Simulation summary

Be4Mg2S3Se3 (space group P3m1) / DFT-r2SCAN / lowest Γ-point phonon frequency excluding acoustic modes (imaginary reported as negative) 38.13 cm-1
Al3InSb2Bi2 (space group Fmm2) / DFT-PBEsol / bulk elastic modulus 45 GPa
Mo4C3 (space group I4/mmm) / DFT-PBEsol / density of states within about 0.2 eV of the Fermi energy 0.457 states/eV per atom
rhodium metal (space group P63/mmc), +1% equibiaxial strain in (0001) / DFT-HSE06 / theoretical band gap 0.00 eV; vs experimental value: unstrained Rh (Fm-3m): band gap = 0 eV (a metal, no gap)
ZnHg2Mg2S5 (space group Cm) / DFT-PBEsol / bulk elastic modulus 62 GPa
NbTaBa2O7 (space group Cm) / DFT-PBEsol / CBM effective mass 0.55 m0
Hf2SSe2Te (space group P3m1) / DFT (LDA) / lowest Γ-point phonon frequency excluding acoustic modes (imaginary reported as negative) 21.63 cm-1
AuCs5S2Se (space group P4/mmm) / SevenNet-0 (machine-learned potential) / elastic stiffness c11 33.54 GPa / elastic stiffness c12 9.80 GPa / elastic stiffness c13 12.58 GPa / elastic stiffness c33 34.79 GPa / elastic stiffness c44 -2.83 GPa / frequency of the highest optical mode at Γ in the computed cell 337.4 cm-1
Cd5STe4 (space group R3m), +0.8% uniaxial strain along [1-100] / DFT-HSE06 / atomic volume 33.3 Å^3/atom
InO (space group I4/mmm) / DFT-HSE06 / theoretical band gap 1.63 eV
ScPt2In (space group P4/mmm) / SOGGA / elastic stiffness c13 122.5 GPa / elastic stiffness c33 265.5 GPa / elastic stiffness c44 66.17 GPa / Poisson's ratio (Hill) 0.358
CaAl2Te4 (space group Cccm) / PET-OMAD-S (machine-learned potential) / bulk elastic modulus 27 GPa
cesium nitrite (space group Imm2) / vdW-DF3-opt2 (remark: doubtful) / hole conductivity effective mass (directional harmonic mean) 2.647 m0
Zn2IrSr (space group R3m), -4.5% equibiaxial strain in (0001) / HSE12s / atomic volume 21.3 Å^3/atom
MgZrN2 (space group R-3m) / M06-SX / theoretical band gap 2.41 eV
SiSTe (space group P21/c) / BEEF-vdW / formation energy per atom -0.37 eV per atom
SbTe5 (space group P2/m), +3% biaxial strain in the (001) plane, other dimensions held / optB86b-vdW / density of states within about 0.2 eV of the Fermi energy 0.521 states/eV per atom
CdZn3Ca2Se2Te4 (space group C2) / DD-r2SCANH / theoretical band gap 2.28 eV
zinc cyanamide (space group I-42d), -0.5% uniaxial strain parallel to [110] / DFT-PBEsol / lowest Γ-point phonon frequency excluding acoustic modes (imaginary reported as negative) 55.96 cm-1 / average high-frequency dielectric constant 3.711 / isotropically averaged refractive index n(λ → ∞) 1.926
AlB3P4 (space group Cm) / AM05 / theoretical direct band gap 0.692 eV
PbPd2Mn (space group Fm-3m), +2.4% equibiaxial strain in (001) / LAK (remark: doubtful) / E(ε) − E(0) 1.242 meV atom⁻¹
PbSnAlNaO6 (space group R3) / DFT-r2SCAN / atomic volume 11.7 Å^3/atom
SnGe2SSeTe (space group Cm) / MACE-MPA-0 (machine-learned potential) / G_Hill 11.68 GPa / Young's modulus (Voigt–Reuss–Hill average) 29.25 GPa / frequency of the highest optical mode at Γ in the computed cell 245.0 cm-1 / ΔE_mix vs. Cm Ge3SSeTe and Cm Sn3SSeTe -0.302 meV atom⁻¹ / Poisson's ratio (Hill) 0.252 / speed of sound (longitudinal, polycrystalline) 2.599 km/s
TiAg3LiSe4 (space group P-43m) / PBEsol+U / average high-frequency dielectric constant 6.933 / isotropically averaged refractive index n(λ → ∞) 2.633 / double refraction (n_e − n_o) 0.000